Simulation summary

1. MoW₃S₈, sheet: GFN1-xTB (tight binding) (remark: doubtful) directional harmonic mean hole mass ⟨1/mh*⟩⁻¹ 1.159 mₑ
2. monoclinic EuZnAlP₂ (P2₁/m, no. 11), +2.25% uniaxial strain along [010]: SevenNet-0 (machine-learned potential) energy difference ΔE with respect to the unstrained lattice 2.027 meV per atom, longitudinal stress in uniaxial tension (+) or compression (−) 1.446 GPa
3. CdZnTe2 (P3m1): PBEsol bulk modulus K 45 GPa
4. antifluorite K₂SnCl₆: WC (remark: doubtful) directional harmonic mean hole mass ⟨1/mh*⟩⁻¹ 1.433 mₑ
5. hexagonal BaVSe3 (P63/mmc), +2% biaxial strain in the (0001) plane: PBE εzz (z normal to the (0001) plane) -1.033 %
6. Y2ScAlN4 (R-3m): TPSS (remark: doubtful: it includes the strain energy of another functional's geometry) formation enthalpy -1.6 eV per atom
7. NbMo3 (P4/mmm): SevenNet-0 (machine-learned potential) bulk modulus K 239 GPa
8. trigonal Bi₂TeSe (P3m1, no. 156): GFN1-xTB (tight binding) cell volume per atom 29 A^3/atom
9. orthorhombic BaHfInGe₂ (Cmmm, no. 65): PET-OMAD-S (machine-learned potential) lowest zone-center optical phonon frequency (negative if imaginary) 29.67 cm^-1
10. orthorhombic TiVSi₂ (Cmmm, no. 65): RPBE formation enthalpy -0.4 eV per atom
11. zinc-blende SiGe, +3.6% biaxial strain in the (110) plane, other dimensions held: PW91 computed lowest direct band-gap energy E_dir 0.695 eV
12. monoclinic PtNi₃Ge₄ (Pm, no. 6), +1% biaxial strain in the (100) plane: PBE average DOS within approximately ±0.2 eV of the Fermi level 0.377 states/eV per atom, energy difference ΔE with respect to the unstrained lattice 1.615 meV per atom, mean in-plane stress σ∥ (positive = tensile) 1.581 GPa
13. trigonal HfZrS₄ (P3̄m1, no. 164): PBE+D3(BJ) lowest zone-center optical phonon frequency (negative if imaginary) 20.09 cm^-1, average high-frequency dielectric constant 9.612, static refractive index n(0) averaged over directions 3.100
14. trigonal Al₄Te₂SeS (P3, no. 143): LDA (remark: doubtful: it includes the strain energy of another functional's geometry) E − E(P3m1 ordering) -3.946 meV per atom
15. monoclinic FeAuB₈ (C2/m, no. 12): PBEsol (remark: doubtful) mean bond length between the Au site and its 12 nearest neighbours 2.457 Å
16. NaLiNb2O6 (R3), +2% biaxial strain in the (0001) plane: PBEsol CBM effective mass 1.14 mₑ
17. tetragonal MnRuSn₄ (I422, no. 97): r2SCAN cell volume per atom 20 A^3/atom
18. trigonal CTi₃O₈ (P3m1, no. 156): GFN1-xTB (tight binding) directional harmonic mean hole mass ⟨1/mh*⟩⁻¹ 2.011 mₑ
19. cubic CaFCl (F4̄3m, no. 216): LDA computed energy band gap 6.0 eV
20. tetragonal HfZrN₂ (P4mm, no. 99): PET-MAD-S 1.6 (machine-learned potential) GH 133.4 GPa, Hill-averaged Young's modulus 332.4 GPa, C11 385.1 GPa, C12 191.0 GPa, C13 80.71 GPa, C33 484.3 GPa
21. hexagonal HgZnS₂ (P6₃mc, no. 186): HSE06@PBE computed energy band gap 1.4 eV
22. β-BiI (C2/m), +2.4% biaxial strain in the (100) plane: LDA (remark: doubtful: the gap is so narrow that the bands may be inverted) CBM effective mass 0.10 mₑ [lab value: BiI (C2/m): electron mass 0.15 m_e (2.6e+18 carriers per cm³, in the basal plane, Shubnikov-de Haas cyclotron mass)]
23. tetragonal HfGeSi₄N₈ (I4̄, no. 82), -4.5% biaxial strain in the (001) plane, other dimensions held: PBE mean nearest-neighbor separation 1.732 Å, min. Hf–1NN distance 1.958 Å, maximum first-shell Hf–neighbour separation r_max 1.958 Å
24. tetragonal CsKMgSe₂ (P4̄m2, no. 115): PBEsol a 4.844 Å, unit-cell parameter c 7.143 Å, calculated density 3.510 g/cm³, mean nearest-neighbor separation 2.978 Å
25. Nb2VN3 (C2/m): PBEsol formation enthalpy -1.2 eV per atom
26. tetragonal InSe (I4/mcm, no. 140): vdW-DF-C09 lowest zone-center optical phonon frequency (negative if imaginary) -32.92 cm^-1
27. W2Mo2S3Se5 (Pm), -1.2% biaxial strain in the (001) plane: PBE+D3(BJ) a 5.522 Å, unit-cell edge length b 3.192 Å, unit-cell parameter c 12.62 Å, calculated density 7.840 g/cm³, mean nearest-neighbor separation 2.448 Å, min. W–1NN distance 2.392 Å
28. orthorhombic Ta₂O₅ (Pmmn, no. 59): LDA ΔE relative to Pbam -133.2 meV per atom
29. Pt3In2 (P63/mmc), -1.5% uniaxial strain along [0001]: PBEsol (remark: doubtful) average DOS within approximately ±0.4 eV of the Fermi level 0.202 states/eV per atom
30. tetragonal Ti₂CN (P4/mmm, no. 123): PET-OMat-S (machine-learned potential) (remark: without LO-TO splitting) highest-frequency Γ mode without LO–TO splitting 609 cm^-1
31. rhombohedral Na₃K₂F₅ (R3̄m, no. 166): SevenNet-l3i5 (machine-learned potential) formation enthalpy -2.7 eV per atom
32. ZrNi4Zn (F-43m), +0.8% uniaxial strain along [001]: PW91 average DOS within approximately ±0.2 eV of the Fermi level 0.612 states/eV per atom